First-principles data

Compound  Symmetry  System  Method  Remark  Result  lab value
Al₂MgSe₄  R-3m  -  the study of doping limits (r2SCAN+rVV10, against HSE06's band edges)  -  n-type doping limit below the conduction band minimum 0.451 eV; VBM-referenced Fermi energy at the hole-doping limit 0.62 eV  -
Ag₂GeS₃  Cmc2₁  gap: HSE06, wavelength: 589, thickness: 500  r2SCAN  -  calculated Kane energy E_P of the lowest direct interband transition 3.90 eV  -
C6O3N6  P63/m  Se on N's site  the study of a defect in HSE06 (with r2SCAN+rVV10's lattice and size correction)  -  E_C − E_D (HSE06) 2.22 eV; E_A − E_VBM of the defect (HSE06) 3.23 eV; deepest defect level from the nearest band edge (HSE06) 1.41 eV  -
SnV₂C MAX phase  -  -  r2SCAN  -  cell volume per atom 13.5 Å3/atom  -
pyrochlore samarium dititanate  -  -  HSE06  4f levels left out  calculated band gap 4.51 eV  band gap 3.5 eV
HfTiN  Imma  -  r2SCAN  -  formation energy from the elements -1.40 eV/atom  -
PbSe₂ (lead diselenide)  I4/mcm  (213)-oriented surface  PBEsol  -  specific surface energy 0.34 J/m²  -
BaSiN₂  Cmce  -  evGW0 from r2SCAN  -  lowest direct quasiparticle bandgap at the evGW₀ level 4.93 eV  optical gap 4.1 eV (roughly, at an unstated temperature)